DFT results

HSE06 hybrid DFT predicts that BaSrCuAg (F-43m) (remark: without LO-TO splitting) has a highest optical phonon frequency at Γ of 105 1/cm.
AM05 predicts that Au<sub>2</sub>Cu (P4/nmm) has a density of electronic states g(E) within roughly 0.2 eV on either side of the Fermi level of 0.292 states/eV per atom.
DFT-LDA gives 3C-BaOsO<sub>3</sub> an atomic volume of 12.5 Å^3/atom.
GGA-PBEsol predicts that InAl<sub>3</sub>P<sub>2</sub>SbAs (Amm2) (under 3 GPa) (remark: without LO-TO splitting) has a highest optical phonon frequency at Γ of 415 1/cm.
r2SCAN+rVV10 gives LaHf2Ga2 (I4/mmm) an atomic volume of 23.0 Å^3/atom.
r2SCAN meta-GGA predicts that Mg<sub>4</sub>ZnO<sub>5</sub> (I4/mmm) (under 12 GPa) has an atomic volume of 8.8 Å^3/atom.
DFT-LDA predicts that GaGe<sub>5</sub> (P-6m2) has a density of electronic states g(E) within roughly 0.2 eV on either side of the Fermi level of 0.451 states/eV per atom.
r2SCAN meta-GGA gives HgTe (P4<sub>2</sub>/mnm) (biaxially strained by +0.5% in the (001) plane) a strain energy per atom of 0.284 meV/atom and an average in-plane normal stress (+ tensile, − compressive) of 0.243 GPa.
r2SCAN meta-GGA predicts that B<sub>3</sub>As<sub>2</sub>Sb (Imm2) (uniaxial [010] strain of +3%) has an atomic volume of 15.4 Å^3/atom.
r2SCAN meta-GGA predicts that Ba<sub>2</sub>MgS<sub>2</sub>Cl<sub>2</sub> (I4/mmm) has a mean electronic dielectric constant ε<sub>∞</sub> of 3.727 and an isotropically averaged refractive index n(λ → ∞) of 1.931.
PET-OMAD-S (machine-learned potential) predicts that BaMg2P2 (I4/mmm) has an atomic volume of 23.4 Å^3/atom.
HSE06 hybrid DFT predicts that RhIn<sub>2</sub> (P4/mmm) (remark: doubtful: it includes the strain energy of another functional's geometry) has a relative total energy (I4/mcm phase taken as zero) of -2.24 meV/atom.
SevenNet-l3i5 (machine-learned potential) gives Cs3KLi4O4 (P1) a lowest optical phonon frequency at Γ (imaginary shown as negative) of 23.55 1/cm.
DFT-LDA predicts that Cd3Sn3S4Se2 (P3m1) (on the lattice of Pb3Sn3S4Se2) has a theoretical VBM–CBM gap of 0.15 eV.
HSE06 hybrid DFT predicts that MgHfRuAu (F-43m) (on the lattice of MgHfRuRh) has a density of electronic states g(E) within roughly 0.2 eV on either side of the Fermi level of 0.443 states/eV per atom and an average Fermi velocity of 6.609 10⁵ m/s.
r2SCAN meta-GGA predicts that InAlN<sub>2</sub> (P3m1) (remark: without LO-TO splitting) has a highest optical phonon frequency at Γ of 726 1/cm.
HSE06+BSE predicts that LiGaC (F-43m) (on the lattice of LiAlC) has a BSE refractive index at 589 nm of 3.129.
r2SCAN meta-GGA gives Hf<sub>3</sub>TaBi<sub>2</sub>P<sub>2</sub> (P3m1) a density of electronic states g(E) within roughly 0.2 eV on either side of the Fermi level of 0.311 states/eV per atom.
GGA-PBEsol gives NiPdAg2O4 (P2/m) (+2% biaxial strain in the (001) plane) a strain energy per atom of 5.342 meV/atom and an average in-plane normal stress (+ tensile, − compressive) of 3.419 GPa.
r2SCAN+D3(BJ) gives ZrSn<sub>2</sub>S<sub>5</sub>Se (P3m1) a theoretical E<sub>g</sub>^dir of 1.592 eV.
PBE0-1/3 gives ZnAlPS (R3m) (+2% biaxial strain parallel to (10-10), zero out-of-plane strain) a theoretical E<sub>g</sub>^dir of 4.145 eV.
DFT-LDA predicts that Mg<sub>2</sub>Zn<sub>2</sub>STe<sub>3</sub> (Pmm2) has a harmonic average of the effective mass of holes over crystal directions of 0.483 mₑ.
r2SCAN+D3(BJ)+SOC predicts that ZrAuGe<sub>2</sub> (P4/nmm) has an atomic volume of 17.8 Å^3/atom.
r2SCAN meta-GGA gives K<sub>2</sub>FCl (R-3m) (remark: doubtful) a harmonic average of the effective mass of holes over crystal directions of 2.093 mₑ.
r2SCAN+rVV10 gives Zn<sub>2</sub>InNO<sub>2</sub> (Cmc2<sub>1</sub>) (fixed Zn<sub>2</sub>GaNO<sub>2</sub> cell) a theoretical E<sub>g</sub>^dir of 0.761 eV.
EAM (force field) predicts that Zr<sub>8</sub>Fe<sub>3</sub>Ni (P422) (remark: doubtful: it relaxed to a cell whose proportions differ from the given one's by over 8%) has an atomic volume of 18.0 Å^3/atom.
HSE12s predicts that LaAuZn<sub>2</sub>Ge (Fmm2) has an atomic volume of 20.6 Å^3/atom.
GGA-PBEsol predicts that RhCo<sub>2</sub>Sn (P4/mmm) has a lowest optical phonon frequency at Γ (imaginary shown as negative) of 99.41 1/cm.
MACE-MPA-0 (machine-learned potential) gives LaAg (Pm-3m) (fixed LaIn cell) (remark: without LO-TO splitting) a highest optical phonon frequency at Γ of 72 1/cm.
PET-MAD-S 1.6 (machine-learned potential) predicts that SrRh<sub>2</sub>P<sub>2</sub> (P3<sub>2</sub>21) has a lowest optical phonon frequency at Γ (imaginary shown as negative) of 105.1 1/cm.
DFT-LDA gives A15 Nb<sub>3</sub>Au (biaxially strained by +1.5% in the (111) plane) a density of electronic states g(E) within roughly 0.2 eV on either side of the Fermi level of 1.376 states/eV per atom, a strain energy per atom of 4.827 meV/atom and an average in-plane normal stress (+ tensile, − compressive) of 3.117 GPa.
mBEEF gives antifluorite Mg<sub>2</sub>Si (biaxially strained by +1.5% in the (110) plane) a theoretical E<sub>g</sub>^dir of 2.549 eV. In experiments on unstrained Mg2Si (Fm-3m), the smallest direct gap is 2.17 eV (roughly, at 77 K, by reflectivity).